perovskite-type YRh3B (Pm-3m): theory against experiment

### Band gap
| source | value | notes |
|---|---|---|
| GGA-PBEsol | 0.00 eV | calculated |
| GGA-PBE | 0.00 eV | calculated |
| v2-sregTM | 0.00 eV | calculated |
| r2SCAN+rVV10 | 0.00 eV | calculated |
| MS2 | 0.00 eV | calculated |
| vdW-DF-cx | 0.00 eV | calculated |
| SCAN | 0.00 eV | calculated |
| LDA | 0.00 eV | calculated |
| HSE | 0.00 eV | calculated |
| r²SCAN | 0.00 eV | calculated |
| lab | 0 eV | a metal, no gap |

### Lattice constant a
| source | value | notes |
|---|---|---|
| r²SCAN | 4.179 Å | calculated |
| GGA-PBEsol | 4.149 Å | calculated |
| GGA-PBE | 4.2 Å | calculated |
| lab | 4.168 Å | powder |
| lab | 4.165 Å | 300 K, powder X-ray diffraction |
| lab | 4.164 Å | diffraction |
| lab | 4.163 Å | polycrystal, powder X-ray diffraction |

### Volume
| source | value | notes |
|---|---|---|
| SevenNet-l3i5 (machine-learned potential) | 14.98 Å³/atom | calculated |
| PET-OMAD-S (machine-learned potential) | 14.25 Å³/atom | calculated |
| LDA | 14.02 Å³/atom | calculated |
| PET-OMat-S (machine-learned potential) | 14.79 Å³/atom | calculated |
| SCAN | 14.47 Å³/atom | calculated |
| MACE-MPA-0 (machine-learned potential) | 14.9 Å³/atom | calculated |
| GGA-PBEsol | 14.29 Å³/atom | calculated |
| GGA-PBE | 14.83 Å³/atom | calculated |
| MS2 | 14.48 Å³/atom | calculated |
| r²SCAN | 14.56 Å³/atom | calculated |
| r2SCAN+rVV10 | 14.42 Å³/atom | calculated |
| lab | 14.44 Å³/atom | diffraction |